Formula  Symmetry  lab value  Functional  Volume [Å³ per atom]
Hf2Te  C2/m  -  DFT-r2SCAN  24.1
RbPbF3  R3c  -  DFT (LDA)  19.0
Ca2Se3Sn  Imm2  -  DFT-r2SCAN  26.8
Cu2K2Te5  Cmcm  -  r²SCAN+rVV10  28.9
scheelite-type CaO4Se  -  -  r²SCAN+rVV10  12.2
SrPdZn  P63/mmc  -  DFT-r2SCAN  23.9
Gd2GeCl2  P-3m1  -  r²SCAN+rVV10  26.8
CaHRaSb  P4/nmm  -  r²SCAN+rVV10  28.6
PbPdO2  Imma  volume = 15.05 Å³/atom (diffraction)  r²SCAN+rVV10  15.0
CoNiSi  Pnma  -  DFT-r2SCAN  10.5
AgAsBa  P4/nmm  AgAsBa (P63/mmc): volume = 27.32 Å³/atom (diffraction)  DFT-r2SCAN  27.5
Co2Si2Zr  I4/mmm  -  DFT-r2SCAN  13.3
K2Cu5Te5  Cmcm  -  r²SCAN+rVV10  25.1
BaGa2Pd3  P6/mmm  -  DFT-r2SCAN  19.3
RbYO2  R-3m  -  DFT-r2SCAN  17.1
1T-GeTe2  P-3m1  -  r²SCAN+D4  28.6
Cl6HfK2  P21/c  -  r²SCAN+rVV10  27.3
CuAu-ordered GaAs0.5P0.5  -  -  r²SCAN+rVV10  21.2
SrAl4  I4/mmm  -  DFT-r2SCAN  22.2
GdK5O4  Pmmn  -  DFT-r2SCAN  22.3
Si3As2I3  P-3  -  HSE06+D3  31.8
ZrNbGe  Pnma  -  DFT-r2SCAN  18.6
BiF11Zr2  Ibam  -  DFT-r2SCAN  15.2
NaO3Pa  Pnma  -  DFT-r2SCAN  14.5